First-principles data

O4 V1 Zr1 [Pmc21] by PET-OMat-S (machine-learned potential) -> compression modulus 63 GPa
Ba2SnNbO6 [P4/mmm] by SevenNet-l3i5 (machine-learned potential) -> compression modulus 114 GPa
As1 Nb2 O10 Ta1 [P-4] by PET-OMat-S+D3(BJ) (machine-learned potential) -> compression modulus 49 GPa
CrRu4NbN6 [P-3m1] by PET-OMat-S (machine-learned potential) -> compression modulus 279 GPa
N2 O1 Si1 Ti1 [Cm] by SevenNet-0 (machine-learned potential) -> compression modulus 122 GPa
Hf1 O6 Sr2 Ti1 [Amm2] by PBEsol -> compression modulus 152 GPa
PbCdSSe [R3m] by SevenNet-l3i5 (machine-learned potential) -> compression modulus 47 GPa
Al1 Ga1 P1 Sb1 [P3m1] by MACE-MPA-0 (machine-learned potential) -> compression modulus 64 GPa
Al1 Cu9 Pt2 [P4/mmm] by MACE-MPA-0 (machine-learned potential) -> compression modulus 145 GPa
In2 N3 Y1 [P-3m1] by r²SCAN+rVV10 -> compression modulus 181 GPa
zinc-blende GaP [F-43m] by PBE -> compression modulus 75 GPa [experiment: bulk modulus = 88 GPa (zincblende)]
Al3 N1 P2 [I-4m2] by PW91 -> compression modulus 100 GPa
Au1 Ni3 Sn2 [P-3m1] by MACE-MPA-0 (machine-learned potential) -> compression modulus 137 GPa
rock-salt LaP by PBEsol -> compression modulus 78 GPa [experiment: bulk modulus = 67 GPa]
TaMoN2 [P-6m2] by PET-OMat-S (machine-learned potential) -> compression modulus 353 GPa
ZrMoN2 [P4/mmm] by MACE-MPA-0 (machine-learned potential) -> compression modulus 283 GPa
Ta4NbCrC4 [C2/m] by PET-OMat-S (machine-learned potential) -> compression modulus 243 GPa
Hf1 Mo1 N2 [P-6m2] by PBE -> compression modulus 287 GPa
Ga4P2AsSb [R3m] by PBE -> compression modulus 61 GPa
C1 Pb1 Sc3 [Pm-3m] by PBEsol -> compression modulus 105 GPa
t-ZrO2 by PET-MAD-S 1.6 (machine-learned potential) -> compression modulus 180 GPa [experiment: ZrO2 (P21/c): bulk modulus = 187 GPa (single crystal, average of single-crystal elastic constants from Brillouin scattering)]
Al6 Cu2 Mn3 Ni1 [P2/m] by SevenNet-0 (machine-learned potential) -> compression modulus 109 GPa
Cl1 O3 Rb1 [R3m] by PBEsol -> compression modulus 14 GPa
Hg1 Mg1 O3 Zn1 [P3m1] by revPBE -> compression modulus 115 GPa